Crystal & Symmetry & Theory & Volume [Å³/atom] & measured \\
\hline
LuInGa₂ & P4/mmm, tetragonal & DFT (PBE) & 21 & - \\
Cs₂MoBr₆ & I4/mmm, tetragonal & r2SCAN+rVV10 & 34 & - \\
Zr₂PtGa₂ & P4/mbm, tetragonal & r2SCAN meta-GGA & 18 & - \\
Ca2Cu3O5 & Cmmm & rev-vdW-DF2 & 12 & - \\
K₂LiBP₂ & P2₁/c, monoclinic & r2SCAN+rVV10 & 24 & - \\
CsNiF₅ & Immm, orthorhombic & r2SCAN+rVV10 & 15 & - \\
LiC₂O₂ & I4/m, tetragonal & r2SCAN meta-GGA & 14 & - \\
Ca₃Mg₃Pd₂Pt & P-62m, hexagonal & r2SCAN meta-GGA & 22 & - \\
Ni₂PdAgN & P4/mmm, tetragonal & r2SCAN meta-GGA & 12 & - \\
TiTaH₃ & R3m, rhombohedral & r2SCAN meta-GGA & 9 & - \\
SrAl₂GeO₆ & Cmcm, orthorhombic & r2SCAN meta-GGA & 12 & - \\
NbO₂(ClO₂) & P2₁/m, monoclinic & r2SCAN+rVV10 & 14 & - \\
LuHS & P-6m2, hexagonal & r2SCAN+D4 & 14 & - \\
Li₂BaMg₂Ge₂ & R-3m, rhombohedral & r2SCAN+rVV10 & 23 & volume = 22.88 Å³/atom (298 K, diffraction) \\
ScAl₂Se₃Br₂ & P-3m1, trigonal & r2SCAN+D4 & 27 & - \\
TeCl & C2/m & r2SCAN+rVV10 & 29 & - \\
MgAu2Ga & P63/mmc & r2SCAN meta-GGA & 18 & volume = 17.91 Å³/atom (297 K, diffraction) \\
alpha-lithamide & - & r2SCAN+rVV10 & 8 & volume = 8.13 Å³/atom (diffraction) \\
CsAu & Pm-3m & r2SCAN+rVV10 & 37 & volume = 38.71 Å³/atom (diffraction) \\
selenium(II) chloride (SeCl₂) & C2, monoclinic & r2SCAN+rVV10 & 27 & - \\
trilithium vanadate (Li₃VO₄) & P-43m, cubic & r2SCAN meta-GGA & 10 & Li3VO4 (Pmn21): volume = 10.65 Å³/atom (diffraction) \\
Ta₄PTe₄ & P4/mcc, tetragonal & DFT (PBEsol) & 29 & - \\
Y₃SnC & Pm-3m, cubic & r2SCAN meta-GGA & 23 & - \\
Cs₂CaI₄ & I4/mmm, tetragonal & r2SCAN+rVV10 & 50 & - \\
Ti3Tc2Ag7 & P4/mmm & DFT (PBEsol) & 16 & - \\
AlPSe₄ & I222, orthorhombic & r2SCAN+rVV10 & 28 & - \\
SmThN2Br & P3m1 & r2SCAN meta-GGA & 21 & - \\
Ti₂Au₂Cd₅ & I4/mmm, tetragonal & r2SCAN+rVV10 & 19 & - \\
ordered SrGeSe₀.₂₅S₁.₇₅ & P2₁, monoclinic & r2SCAN+rVV10 & 24 & - \\
AlZr₂SiTe₂ & P-4m2, tetragonal & r2SCAN+rVV10 & 21 & - \\
ZrAuGa & F-43m, cubic & r2SCAN meta-GGA & 20 & - \\
ZrMoC₂ & P6₃/mmc, hexagonal & r2SCAN meta-GGA & 11 & - \\